First-principles data

Q: What does r2SCAN+rVV10 give for BiLaO2Te [Pnma, orthorhombic]?
A: The E_f is -2.18 eV per atom.

Task: estimate the r2SCAN+U result for CrLu3O6 [R-3, rhombohedral].
Answer: E_f -3.56 eV per atom

As measured, O5Ta2 (phase not stated) has a formation enthalpy of -2100 kJ/mol (298 K).
Task: estimate the DFT (r2SCAN) result for O5Ta2 [C2/m, monoclinic].
Answer: E_f -3.08 eV per atom

Q: What does PBE+U give for CuCrO(PO4) [C2/c]?
A: The E_f is -2.05 eV per atom.

Task: estimate the DFT (r2SCAN) result for LaPb12Rh4 [Im-3, cubic].
Answer: E_f -0.14 eV per atom

Task: estimate the DFT (r2SCAN) result for MoP2 [Cmc21].
Answer: E_f -0.56 eV per atom

Task: estimate the r2SCAN+rVV10 result for BiKMg [P4/nmm, tetragonal].
Answer: E_f -0.62 eV per atom

Experimentally, Li2O3Ti (C2/c) has a formation enthalpy of -1671 kJ/mol, or -2.886 eV/atom (298.15 K, National Bureau of Standards selected value).
Task: estimate the DFT (r2SCAN) result for Li2O3Ti [Immm, orthorhombic].
Answer: E_f -2.85 eV per atom

Task: estimate the DFT (r2SCAN) result for InNaSn [P3112, trigonal] (without spin polarization).
Answer: E_f -0.22 eV per atom

Q: What does r2SCAN+U give for NiCrF6 [R-3]?
A: The E_f is -2.53 eV per atom.

Task: estimate the DFT (r2SCAN) result for Cs2LaNpO6 [Fm-3m, cubic].
Answer: E_f -2.80 eV per atom

Q: What does DFT (PBE) give for F9RbZr2 [P321, trigonal]?
A: The E_f is -3.60 eV per atom.